PdSnSe2 in R-3m | PET-OMAD-S (machine-learned potential) | bulk modulus: 83 GPa
Ag2SrSiSTe3 in Cm, on the lattice of BaAg2SiSTe3 | hybrid DFT (HSE06) | theoretical band gap: 1.61 eV
Ta2SiGe in P2/m | DFT-PBEsol | mean distance from the Ta site to its 12 nearest neighbours: 2.860 Å
Al3CuRh2 in P3m1 | DFT-PBEsol | phonon-limited resistivity at 300 K: 22.1 μΩ cm
calcium titanate-type Al2MgO4, +1% uniaxial strain along [001], other dimensions held | GW (G0W0 from r2SCAN) | theoretical band gap: 8.15 eV
ZnRh2Ba in R-3m | DFT (r2SCAN) | resistivity from phonons at 300 K (in the basal plane): 37.05 μΩ cm | resistivity from phonons at 300 K (along c): 132.3 μΩ cm | electron-phonon coupling constant λ: 0.278 | electrons' mean free path at 300 K: 11.97 nm
SnCa2O4 in Pbam | r2SCAN+D3(BJ)-ATM | volume: 12.9 Å³/atom; vs experiment: volume = 13.02 Å³/atom (diffraction)
ZnCuPtTa in F-43m | DFT (r2SCAN) | volume: 14.6 Å³/atom
Al2CdTe4 in P-42m | DFT-PBEsol | lowest optical phonon at the zone centre (negative if imaginary): 48.50 cm⁻¹ | mean electronic relative permittivity: 8.475 | mean lattice thermal conductivity at 300 K: 3.983 W/(m K) | lattice thermal conductivity across the c axis at 300 K: 4.803 W/(m K) | lattice thermal conductivity along the c axis at 300 K: 2.343 W/(m K) | mean lattice thermal conductivity at 300 K with a single isotope of each element: 4.072 W/(m K)
B4As3N in P-43m | r2SCAN+rVV10 | volume: 11.4 Å³/atom
VPt3 in Pm-3m, -1% uniaxial strain along [111] | LAK | volume: 15.3 Å³/atom; vs experiment: unstrained VPt3 (Pm-3m): volume = 14.49 Å³/atom (diffraction)
ZnBeGe2N4 in I-4, at 3 GPa | BEEF-vdW | volume: 10.4 Å³/atom
Zn3CdTe2Se2 in Pmm2 | DFT-PBEsol | hole mass (harmonic mean over directions): 0.181 m_e | shear modulus (Hill average): 22.30 GPa | Young's modulus (Hill average): 58.77 GPa | highest zone-centre vibration of the computed cell: 208.6 cm⁻¹ | energy of mixing from CdZn3Se4 and CdZn3Te4 in the Pmm2 structure: 17.93 meV/atom | Poisson's ratio (Hill average): 0.318
SrCaZn in P4/nmm | PET-OMat-S (machine-learned potential) | volume: 35.4 Å³/atom
AlCoIrTi in F-43m, at 4 GPa | DFT-PBEsol | mean Fermi velocity: 3.324 10⁵ m/s | largest spin moment on one atom: 0.917 μB
Rb3AuC4N4 in R3c | hybrid DFT (HSE06) (remark: doubtful: the cell isn't fully relaxed) | theoretical band gap: 5.68 eV